| Compound | Symmetry | System | Functional | Result | measured |
|---|---|---|---|---|---|
| half-Heusler YPdBi | - | - | r2SCAN+rVV10 | density 9.11 g/cm³; energy above competing phases -137 meV/atom; cohesive energy 4.83 eV/atom | - |
| orthorhombic Sc₂BeBC₂ | Imm2 | - | r²SCAN | formation energy -0.63 eV per atom | - |
| monoclinic K₃MoN₃ | C2/m | - | r²SCAN | formation energy -0.49 eV per atom | - |
| orthorhombic CsNbB₂O₆ | Pmn2₁ | - | r²SCAN | calculated band gap 3.82 eV | - |
| trigonal PtTe₂ | P3̄m1 | - | optB86b-vdW | formation energy -0.38 eV per atom | formation enthalpy -0.202 eV/atom (298 K) |
| hexagonal ThRuSb | P6̄2m | - | r²SCAN | density 11.23 g/cm³; energy above competing phases -26 meV/atom; cohesive energy 5.70 eV/atom; states at Fermi level 0.46 per eV per atom | - |
| triclinic Ba₂UO₂F₆ | P1̄ | - | r²SCAN | magnetic moment 0.00 μB per atom | - |
| orthorhombic CoNbTe₂ | Cmce | - | PBE | volume 24.0 Å³ per atom | volume 22.05 Å³/atom (diffraction) |
| Dy2O2Te | Pnma | no spin | r²SCAN | density 7.96 g/cm³ | - |
| Sr2OI2 | Ibam | - | r2SCAN+rVV10 | density 4.73 g/cm³; energy above competing phases -9 meV/atom; cohesive energy 4.35 eV/atom | - |
| half-Heusler ScPtSn | - | wavelength: 633, thickness: 10 | PBEsol | least plasma energy over polarisations 4.15 eV; ratio of the second-greatest to the greatest of the three principal plasma energies 1; reflectance at 633 nm 41 %; plasmonic quality −ε1/ε2 at 633 nm 0.00; lightness L* 75; redness a* -6 | - |
| NaAuF4 | P4/mcc | - | r²SCAN | volume 14.4 Å³ per atom | NaAuF4 (I4/mcm): volume 13.90 Å³/atom (diffraction) |
| hexagonal CdTlSb | P6₃/mmc | - | HSE06, intrinsic part, bands filled at 300 K | spin Hall conductivity in HSE06 113 ħ/e S/cm; spin Hall conductivity in HSE06 with the spin along its own flow 43 ħ/e S/cm | - |
| cubic ScZrTcZn | F4̄3m | - | r²SCAN | magnetic moment 0.00 μB per atom | - |
| Cs2MnCl6 | Fm-3m | - | r2SCAN+rVV10 | density 3.45 g/cm³; energy above competing phases -79 meV/atom; cohesive energy 3.29 eV/atom | - |
| monoclinic CaTeO₃ | P2₁/c | - | DD-r2SCANH with spin-orbit coupling | excess of the least direct gap over the band gap by DD-r2SCANH 0.00 eV | - |
| Ni3In2S2 | R-3m | - | PBEsol | phonon-limited resistivity at 300 K along the best direction 26.42 μΩ cm; ratio of the highest to the lowest resistivity by direction 1.88; phonon-limited resistivity at 77 K by Ziman's formula 4.58 μΩ cm; rise of the phonon-limited resistivity with temperature at 300 K 0.38 % per K; Drude lifetime of the electrons at 300 K 16.6 fs; plasma energy in PBEsol 3.07 eV | - |
| stannite Cu2HgGeS4 | I-42m | - | r2SCAN with spin-orbit coupling | share of the conduction edge's spins on one axis in r2SCAN 50 %; spin splitting at the conduction edge in r2SCAN 0.000 meV; share of the valence edge's spins on one axis in r2SCAN 50 %; spin splitting at the valence edge in r2SCAN 3 meV; split-off energy of the valence edge in r2SCAN 0.065 eV | - |
| cubic ScMgIrPt | F4̄3m | - | r²SCAN | density 11.83 g/cm³; energy above competing phases 59 meV/atom; cohesive energy 5.59 eV/atom; states at Fermi level 0.26 per eV per atom | - |
| rhombohedral Cu₂ZrBr₆ | R3̄ | - | r2SCAN+rVV10 | electron effective mass 1.95 electron masses | - |
| orthorhombic Na₃VOS₃ | Cmc2₁ | - | r2SCAN+rVV10 | magnetic moment 0.00 μB per atom | - |
| orthorhombic GaTeBr | Pnnm | - | r2SCAN+D4 | density 4.90 g/cm³; energy above competing phases -48 meV/atom | GaTeBr (phase not stated): density 4.83 g/cm³ |
| tetragonal NaMgSb | P4/nmm | - | r2SCAN with spin-orbit coupling | spin splitting at the conduction edge in r2SCAN 0.000 meV; spin splitting at the valence edge in r2SCAN 0.000 meV; linear coefficient of the conduction edge's spin splitting in r2SCAN 0.00 eV Å; linear coefficient of the valence edge's spin splitting in r2SCAN 0.00 eV Å; valley splitting of the valence edge in r2SCAN 0.000 meV | - |
| rhombohedral RbLaS₂ | R3̄m | temperature: 300 | r²SCAN | ratio of the best direction's lattice thermal conductivity to the worst's at 300 K by the Boltzmann equation in r2SCAN 1.81; share of the lattice thermal conductivity that is tunnelling between modes at 300 K by the Boltzmann equation in r2SCAN 2 %; share of the heat-carrying phonons' scattering that is by four-phonon collisions at 300 K by the Boltzmann equation in r2SCAN 10 % | - |